DFT results

Formula & Space group & System & Theory & Remark & Result & experimental value \\
\hline
ZnGeO2 & Cmc2_1 & - & revPBE & doubtful: it includes the strain energy of another functional's geometry & E_form -1.01 eV atom⁻¹ & - \\
ReMoS2Se2 & P3m1 & - & rev-vdW-DF2 & - & total density of states (TDOS) at EF 0.569 states/eV per atom & - \\
ThBi2 & P4/nmm & - & PBEsol & - & polycrystalline shear modulus in the Voigt-Reuss-Hill approximation 29.73 GPa; isotropic Young's modulus in the Voigt–Reuss–Hill (VRH) scheme 78.38 GPa; elastic constant C11 113.6 GPa; elastic constant C12 72.92 GPa; elastic constant C13 45.08 GPa; elastic constant C33 101.7 GPa & - \\
MnP2O7 & P6_3/m & ferromagnetic order & LDA & - & maximum site-projected spin moment 2.814 Bohr magnetons & - \\
alpha-MoO3 & - & [100] axis strained uniaxially by +1% & LDA & - & E_strained − E_unstrained 0.164 meV/atom; uniaxial stress σ (positive in tension) 0.423 GPa & - \\
ordered W0.5Mo0.5O3 & I4/mmm & external pressure of 7.5 GPa & PET-OMAD-S (machine-learned potential) & - & volume 13.3 A^3/atom & - \\
cubic BaTiO3 & Pm-3m & -1.2% equibiaxial strain in (001) & GW (G₀W₀@PBE) & - & theoretical lowest direct bandgap 3.169 eV & unstrained BaTiO3 (Pm-3m): band gap = 3.41 eV (thermal gap from high-temperature equilibrium conductivity (above 600 C), conductivity minimum vs PO2) \\
MgCuAl4O8 & F-43m & - & PBE & - & maximum site-projected spin moment 0.608 Bohr magnetons & - \\
SnSi2O6 & C222 & - & mBJ & - & electron effective mass m* 0.87 mₑ & - \\
Ge7SeTe6 & R3 & - & HSE06@PBE & - & theoretical band-gap energy 0.79 eV & - \\
CrTiN2 & P6_3/mmc & - & PBE & - & total magnetic moment per atom 0.51 Bohr magnetons per atom & - \\
Pb2RuNbO6 & P4/mmm & -2% equibiaxial strain in (001) & MACE-MPA-0 (machine-learned potential) & - & E_strained − E_unstrained 9.271 meV/atom; avg. in-plane stress (+ = tension) -5.720 GPa & - \\
SnGe2SiO8 & C2/m & +1.5% biaxial strain in the (001) plane & PBEsol & - & theoretical band-gap energy 1.97 eV & - \\
VGeAl & Fdd2 & - & PBEsol & - & volume 14.2 A^3/atom & - \\
HfSnO4 & Cmmm & -1.5% biaxial strain in the (001) plane & PBEsol & - & lowest zone-center optical phonon frequency (negative if imaginary) 97.93 cm⁻¹; mean clamped-ion dielectric constant 4.509 & - \\
Sc2Y2AlN5 & R3m & - & SCAN & - & theoretical lowest direct bandgap 1.500 eV & - \\
Fe3ZnN & Pm-3m & - & PBE & doubtful & total magnetic moment per atom 0.92 Bohr magnetons per atom & saturation moment per atom = 0.9576 μB (5 K, magnetometry) \\
TaNbCN & Pmm2 & - & PET-OMat-S (machine-learned potential) & without LO-TO splitting & highest optical phonon frequency at Γ 693 cm⁻¹ & - \\
monoclinic InSe & C2/m & - & PBEsol+D3 & - & electron effective mass m* 0.19 mₑ & InSe (phase not stated): electron mass = 0.143 m_e \\
AlB3N4 & Pmm2 & - & rev-vdW-DF2 & - & E_form -1.11 eV atom⁻¹ & - \\
ordered Cd0.5Zn0.5SnO3 & R3 & +1% equibiaxial strain in (0001) & PBE & - & out-of-plane strain normal to (0001) -0.883 % & - \\
CuInF4 & Cmmm & - & PBE+U & doubtful & mean density of states in a window of roughly ±0.2 eV centred on EF 0.203 states/eV per atom; spin polarization near the Fermi level -76.63 % & - \\
Nb3Se4 & P6_3/m & fixed Nb3Te4 cell & PET-MAD-S 1.6 (machine-learned potential) & - & elastic constant C11 5.89 GPa; elastic constant C12 -12.90 GPa; elastic constant C13 -4.44 GPa; elastic constant C33 96.57 GPa; elastic constant C44 34.81 GPa & - \\
CdTe & P6_3/mmc & - & PET-MAD-S 1.6 (machine-learned potential) & - & volume 33.8 A^3/atom & CdTe (F-43m): volume = 34.01 Å³/atom (diffraction) \\